First-principles data

Compound; Space group; System; Method; Result; experimental value
K2Na3Au5H15; I4/mmm; -; hybrid DFT (HSE06); calculated band gap 1.26 eV; -
LiPH2; Fddd; -; r2SCAN+rVV10; "density 1.21 g/cm³; energy above competing phases 14 meV/atom; cohesive energy 2.75 eV/atom"; -
BaAg2Se2; P-3m1; -; r2SCAN+rVV10; static permittivity 13.5; -
ordered Ga0.75Al0.25Se; P3m1; -; r2SCAN with independent particles and rev-vdW-DF2's gap, where absorption reaches 1 per μm; photon energy at which absorption reaches 1 per μm 1.64 eV; -
KCuThTeS2; Cmcm; -; DFT (r2SCAN); net moment 0.00 μB per atom; -
Rb2NaErF6; Fm-3m; -; DFT (r2SCAN); energy of formation -3.62 eV per atom; -
CdIn2Se4; P-42m; -; HSE06+D3; calculated band gap 1.90 eV; band gap = 1.55 eV (α, indirect, photoconductivity)
Cs2Bi2O5; P4/mmm; -; DFT (r2SCAN); volume 19.9 Å³ per atom; -
Ba2CdH6; Fm-3m; -; DFT (LDA); energy of formation -0.45 eV per atom; -
LiSnP; P6_3mc; -; hybrid DFT (HSE06); calculated least direct gap 1.82 eV; -
La2GeI2; R-3m; -; r2SCAN, averaged at 300 K; mean hole mass 1.21 mₑ; -
K3PtH6; P-3m1; -; hybrid DFT (HSE06); density 2.42 g/cm³; -
Li2PtAu; P4/mmm; -; DFT (r2SCAN); resistivity at 300 K of a square wire 8 nm wide in r2SCAN 12.0 μΩ cm; -
SrTl7; Fm-3m; wavelength: 532, thickness: 10; PBEsol, from the optical spectrum; plasma energy of the free electrons 6.34 eV; -
PbMgF6; R-3; -; r2SCAN+rVV10; volume 13.1 Å³ per atom; volume = 13.88 Å³/atom (diffraction)
CuPSe3; P-31m; -; DFT (r2SCAN); volume 23.0 Å³ per atom; -
Sc2B3H; R-3m; -; DFT (r2SCAN); calculated band gap 0.00 eV; -
Bi3TeBr7; R3m; -; HSE06+D3; volume 34.0 Å³ per atom; -
BaSr2TiO5; P4/mmm; -; DFT (r2SCAN); net moment 0.00 μB per atom; -
theta-Al2O3; C2/m; -; hybrid DFT (HSE06); calculated band gap 6.57 eV; band gap = 7.4 eV (θ)
Th5SiBi3; P6_3/mcm; -; r2SCAN+rVV10; "density 11.44 g/cm³; energy above competing phases -44 meV/atom; cohesive energy 5.68 eV/atom; states at Fermi level 0.81 per eV per atom"; -
TiNbAl2; P4/mmm; -; DFT (r2SCAN); "spin polarisation of the current, negative for the minority spin 0.0 %; lowest plasma frequency of any direction 5.10 eV; highest plasma frequency of any direction 5.56 eV; resistivity times mean free path 10.5 10⁻¹⁶ Ω m²; resistivity times mean free path, along the best axis 9.3 10⁻¹⁶ Ω m²; resistivity times mean free path, along the worst axis 11.2 10⁻¹⁶ Ω m²"; -
Sr3O(O2)2; Imm2; -; DFT (r2SCAN); volume 15.2 Å³ per atom; -
NaDyPb2; P4/mmm; -; PBEsol, Reuss's bound at 300 K; Reuss bulk modulus at 300 K by PBEsol 32 GPa; -